{"formula": "CsRb4I5", "sg": "R-3m", "xc": "SG4", "remark": "doubtful: it includes the strain energy of another functional's geometry", "enthalpy of formation [eV per atom]": -1.55}
{"formula": "tetragonal RaMnSbF (100) surface", "sg": "P4/nmm, #129", "case": "d_slab = 9.0 Å", "xc": "SOGGA", "remark": "not the ground state; doubtful: it includes the strain energy of another functional's geometry", "surface energy σ [J m-2]": 0.48}
{"formula": "monoclinic barium titanium oxide (BaTiO₃)", "sg": "C2/c, #15", "case": "(001) slab, d_slab = 11.9 Å", "xc": "HSE", "ionisation energy [eV]": 6.49}
{"formula": "In6SeS", "sg": "P2/m", "xc": "r²SCAN", "density of states N(E) averaged over approximately EF ± 0.4 eV [states/eV per atom]": 0.353, "alloy formation enthalpy from the R3̄m parent compounds In₃Se and In₃S [meV/atom]": 3.085}
{"formula": "La4AgZn2Al", "sg": "C2/m", "xc": "r²SCAN", "enthalpy of formation [eV per atom]": -0.32}
{"formula": "monoclinic MgLa₂Y", "sg": "C2/m, #12", "case": "neutral lanthanum vacancy defect (13-fold site), 32-atom supercell", "xc": "r2SCAN+SOC", "density of states N(E) averaged over approximately EF ± 0.4 eV [states/eV per atom]": 1.237}
{"formula": "TaV2SnS8", "sg": "P2/m", "xc": "DFT-LDA", "net magnetization [μ_B/atom]": 0.13}
{"formula": "Cu₂Sb₂Se₅", "case": "neutral antimony vacancy defect in a sheet, 36-atom supercell", "xc": "vdW-DF", "density of states N(E) averaged over approximately EF ± 0.4 eV [states/eV per atom]": 0.467}
{"formula": "tetragonal digallium pentatelluride (Ga₂Te₅)", "sg": "I4/m, #87", "case": "(101) slab, d_slab = 20.6 Å", "xc": "N12-SX", "CBM depth below vacuum [eV]": 3.84}
{"formula": "tetragonal Zr₃GeO₈", "sg": "I4̄2m, #121", "case": "rhenium substitutional on zirconium (4-fold site), 8.33% Re-doped", "xc": "GGA-PBEsol", "total magnetic moment per cell [Bohr magnetons]": 1}
{"formula": "cubic Fr₂TaCl₆", "sg": "Fm3̄m, #225", "xc": "GGA-PBEsol", "ν_VRH": 0.284, "polycrystalline longitudinal sound velocity [km s⁻¹]": 1.922, "speed of sound (shear waves, polycrystal) [km s⁻¹]": 1.055, "Debye temperature from elastic wave velocities [K]": 111.4}
{"formula": "enargite-type Cu₃SbS₄", "xc": "DFT-LDA", "density of states N(E) averaged over approximately EF ± 0.4 eV [states/eV per atom]": 0.276}
{"formula": "monoclinic Li₂CoGeS₄", "sg": "Pc, #7", "case": "tellurium substitutional on sulfur (site 1 of 4), 1 out of 16", "xc": "GGA-PBEsol", "total magnetic moment per cell [Bohr magnetons]": 12, "largest local magnetic moment (spin contribution) [Bohr magnetons]": 2.118}
{"formula": "tetragonal CoRu₃Ni₂Ga₆", "sg": "I4mm, #107", "xc": "r²SCAN", "density of states N(E) averaged over approximately EF ± 0.4 eV [states/eV per atom]": 0.417}
{"formula": "cubic Ir₇Ga", "sg": "Fm3̄m, #225", "xc": "r²SCAN", "enthalpy of formation [eV per atom]": -0.09}
{"formula": "SnPt3S8", "sg": "P-3m1", "xc": "DFT-LDA", "remark": "doubtful: it includes the strain energy of another functional's geometry", "alloy formation enthalpy from the P3̄m1 parent compounds SnS₂ and PtS₂ [meV/atom]": -11.07}
{"formula": "NaLaOsH6", "sg": "F-43m", "case": "Ba substituting for Na, 1 in 8", "xc": "r²SCAN", "unit-cell edge length a [Å]": 7.394, "average bond length at the dopant site (12 nearest neighbors) [Å]": 2.721, "volume change per atom [%]": 2.749}
{"formula": "hexagonal Mg₃La₃IrPd₂", "sg": "P6̄2m, #189", "xc": "PET-OMat-S (machine-learned potential)", "G_Hill [GPa]": 21.14, "Young's modulus (Voigt–Reuss–Hill average) [GPa]": 57.01, "elastic tensor component C11 [GPa]": 83.55, "elastic tensor component C12 [GPa]": 46.75, "elastic tensor component C13 [GPa]": 54.72, "elastic tensor component C33 [GPa]": 86.08}
{"formula": "monoclinic Nb₂Te₃", "sg": "P2₁/m, #11", "xc": "GGA-PBEsol", "enthalpy of formation [eV per atom]": -0.48}
{"formula": "monoclinic cadmium orthostannate (Cd₂SnO₄)", "sg": "C2/m, #12", "case": "(010) slab, d_slab = 8.2 Å", "xc": "HISS+SOC", "CBM depth below vacuum [eV]": 4.08}
{"formula": "tetragonal Pd₉CuBi₂", "sg": "P4/mmm, #123", "case": "antimony substitutional on bismuth, 1 out of 4", "xc": "GGA-PBEsol", "energy of substitution [eV]": -0.62}
{"formula": "Ga6P5Sb", "sg": "P3m1", "case": "Si substituting for Ga (site 3 of 6), 1 in 18", "xc": "PBEsol+D3(BJ)", "remark": "doubtful: it includes the strain energy of another functional's geometry", "energy of substitution [eV]": 1.11}
{"formula": "Y2V2O7", "sg": "C2/m", "case": "(110) surface, 16.0 Å film", "xc": "r²SCAN", "ionisation energy [eV]": 3.28}
{"formula": "cubic La₃YPo₄", "sg": "Pm3̄m, #221", "xc": "GGA-PBEsol", "atomic volume [Å3/atom]": 34.0}
{"formula": "hexagonal SrAuSi", "sg": "P6̄m2, #187", "xc": "rev-vdW-DF2", "remark": "doubtful", "density of states N(E) averaged over approximately EF ± 0.4 eV [states/eV per atom]": 0.521}
{"formula": "orthorhombic Ag₂AsOF₅", "sg": "Imm2, #44", "xc": "HSE", "calculated largest eigenvalue gap in the neighborhood of the Fermi level [eV]": 3.387, "calculated energy gap between occupied and unoccupied states [eV]": 3.387}
{"formula": "Ca2Cu3NiAs4", "sg": "P-4m2", "case": "neutral As vacancy (site 3 of 3), 30-atom cell", "xc": "r²SCAN", "mean radial shift ⟨Δr⟩ of the defect's first neighbours (negative if inward) [Å]": -0.304, "maximum host-atom displacement [Å]": 0.828}
{"formula": "MgCu6Zn6", "sg": "P6/mmm", "xc": "GGA-PBEsol", "atomic volume [Å3/atom]": 13.4}
{"formula": "tetragonal BeSnSb₂ (110) surface", "sg": "I4̄2d, #122", "case": "d_slab = 14.9 Å", "xc": "HSE", "CBM depth below vacuum [eV]": 4.41}
{"formula": "trigonal Ni₂AgCuAl₆", "sg": "P3m1, #156", "case": "neutral aluminum vacancy defect (next to 1 Ag, 6 Al and 4 Ni), 40-atom supercell", "xc": "HISS", "density of states N(E) averaged over approximately EF ± 0.4 eV [states/eV per atom]": 0.161}
{"formula": "LiNbO3-type magnesium metatitanate", "case": "iridium substitutional on titanium, 25% Ir-doped", "xc": "r²SCAN", "total magnetic moment per cell [Bohr magnetons]": 1, "largest local magnetic moment (spin contribution) [Bohr magnetons]": 0.524}
{"formula": "Ba3SiO", "sg": "Imma", "case": "As substituting for Si, 1 in 6", "xc": "r²SCAN", "calculated largest eigenvalue gap in the neighborhood of the Fermi level [eV]": 0.267, "calculated energy gap between occupied and unoccupied states [eV]": 0.000, "experimental value": "undoped Ba3SiO (orthorhombic inverse perovskite, Pnma): band gap 0.62 eV (ceramic, 300 K, diffuse reflectance)"}